First-principles data

[PBEsol] pyrite palladium diselenide: average volume per atom = 19.4 A^3/atom [lab value: PdSe2 (Pbca): volume = 21.20 Å³/atom (diffraction)]
[RPBE] L11 NiCu, (11-20) face, 4.9 Å film (remark: doubtful): total magnetic moment per atom = 0.22 μB per atom
[PBE+D3] SnSiO4 (P-42_1m): theoretical E_gap = 1.87 eV
[PBE] LiSr2CoN2 (P4_2/mnm), neutral point defect v_N, 24-atom cell: mean outward displacement of first-shell atoms from the defect site = 0.073 Å, max. displacement of host atoms = 0.171 Å
[MS2] wurtzite AlAs (P63mc), (11-20) surface, 8.1 Å film: IP = 5.80 eV [lab value: AlAs (F-43m): ionisation energy = 6 eV]
[PBE] TaWN2 (P3m1), (11-20) face, 9.2 Å film: surface energy = 1.08 J/m^2
[PBEsol] half-Heusler MnPtSn (F-43m), manganese-site vanadium, 1 in 8 (remark: doubtful): density of electronic states g(E) within roughly 0.4 eV on either side of the Fermi level = 0.461 states/eV per atom, spin polarization P close to the Fermi level = 8.27 %, net spin magnetisation per cell = 23.43 Bohr magnetons, maximum spin magnetic moment on a single atom = 3.613 Bohr magnetons
[r2SCAN] magnesium silicon nitride (P3m1), (11-20) face, 9.3 Å film: electron affinity = 2.79 eV
[PBEsol] CuPt-type Ga2AsSb (remark: doubtful): density of electronic states g(E) within roughly 0.4 eV on either side of the Fermi level = 0.038 states/eV per atom
[PBEsol+D3(BJ)] Ge3Si3N8 (R3), point defect C_N (next to 3 Ge), 1 in 16: net spin magnetisation per cell = 1 Bohr magnetons, maximum spin magnetic moment on a single atom = 0.663 Bohr magnetons
[PET-OMat-S (machine-learned potential)] VPtNi (Imm2): Voigt–Reuss–Hill shear modulus = 94.62 GPa, VRH Young's modulus = 248.6 GPa
[LDA] Ga2TeSe, two-dimensional (2D) nanosheet (remark: doubtful): IP = 5.12 eV
[PBE+D3(BJ)] SnMoS4 (Cm), two-dimensional (2D) nanosheet, 2 layers: mean nearest-neighbour (NN) spacing = 2.443 Å, height difference Δz between the highest and lowest atoms = 8.882 Å, mean spacing of neighbouring layers = 5.720 Å
[HSEsol] LaIn2N3 (P-3m1), neutral point defect In_La, 24-atom cell (remark: doubtful: the step to a band edge, which was taken from another method's bands, may not hold here): theoretical energy gap between occupied and unoccupied states = 0.057 eV
[PBEsol] YSc2AlN4 (C2/m), (010) face, 6.4 Å film: IP = 2.95 eV
[PBEsol] tin antimonide, (100)-oriented slab, about 15 Å thick (remark: doubtful: the average over energy may be far from the value at the Fermi level itself, and can even change the other way): density of electronic states g(E) within roughly 0.2 eV on either side of the Fermi level = 0.501 states/eV per atom
[PBEsol+D3] Sn3ZnO4 (Pmm2), neutral point defect v_O (next to 4 Sn), 32-atom cell, from the pure elements (remark: doubtful: it includes the strain energy of another functional's geometry): defect formation energy = 4.26 eV
[LDA] NiZnSe2 (R-3m), (11-20) face, 7.2 Å film (remark: doubtful: it includes the strain energy of another functional's geometry): surface energy = 0.80 J/m^2
[LAK] rutile germanium dioxide, (100) face, 6.7 Å film: electron affinity = 6.10 eV
[HSE06@PBE] BaSrHfZrO6 (F-43m): theoretical E_gap = 5.27 eV
[PET-OMat-S+D3(BJ) (machine-learned potential)] In3Ga3Al2N8 (Cm), neutral Ga vacancy (site 2 of 3), 32-atom cell, from the pure elements: defect formation energy = 6.98 eV
[PBE] Co4Cu (Immm), (001) surface, 6.1 Å film: work function Φ = 4.01 eV
[HSE06] MoSTe (R3m): theoretical lowest direct bandgap = 1.870 eV
[Stillinger-Weber (force field)] Cd3ZnTe4 (Amm2): average volume per atom = 32.5 A^3/atom
[LDA] bismuth oxytelluride (I4/mmm), neutral point defect v_Bi, 25-atom cell: mean outward displacement of first-shell atoms from the defect site = 0.182 Å, max. displacement of host atoms = 0.183 Å
[LDA] Li4Mg (C2/m), (100) face, 6.8 Å film: work function Φ = 2.83 eV
[PBEsol] LiIn3 (Pm-3m) (remark: doubtful): density of electronic states g(E) within roughly 0.4 eV on either side of the Fermi level = 0.358 states/eV per atom
[r2SCAN+D3(BJ)] BiInS3 (Cm): average distance from In to its 3 nearest neighbors = 2.559 Å
[PBE] SnGe2SeTe2 (P3m1), (11-20) face, 4.1 Å film: IP = 4.52 eV
[PET-OMat-S (machine-learned potential)] SiSn (Pmm2), (100) face, 10.7 Å film, hydrogen-capped: excess energy per unit surface area vs. the bulk and free H2 molecules = 0.140 J/m^2
[PBE] TaRuCoAl (P4mm), (110) face, 8.8 Å film (remark: doubtful): density of electronic states g(E) within roughly 0.2 eV on either side of the Fermi level = 0.446 states/eV per atom
[PBE+D4] In2TeSe (R3m): single-crystal elastic constant C44 = 11.80 GPa, polycrystalline Poisson's ratio ν (Hill average) = 0.264